Computed values

monoclinic Ni2Sc2Zr3 in C2/m by r2SCAN meta-GGA => lattice constant a 11.09 Å, lattice constant b 3.299 Å, lattice constant c 8.178 Å, density 5.773 g/cm³, mean distance to the nearest neighbour 2.621 Å, β of the conventional cell 112.4 °
orthorhombic C2CuN3 in Cmcm by r2SCAN+D3(BJ) (remark: doubtful) => lattice constant a 3.392 Å [lab value: a = 3.563, b = 6.111, c = 15.259 Å (293 K, powder X-ray diffraction, on the paper's own axes)]
rhombohedral CGaTi6 in R-3 by r2SCAN meta-GGA => lattice constant a 7.806 Å, lattice constant c 7.068 Å, density 4.928 g/cm³, mean distance to the nearest neighbour 2.172 Å, shortest distance between two atoms 2.075 Å
cubic AsIn in F-43m, Pt on the In site, substituted fraction x = 1/16 by r2SCAN meta-GGA => lattice constant a 6.081 Å, mean distance from the doped site to its 4 nearest neighbours 2.441 Å, change in volume per atom -1.314 %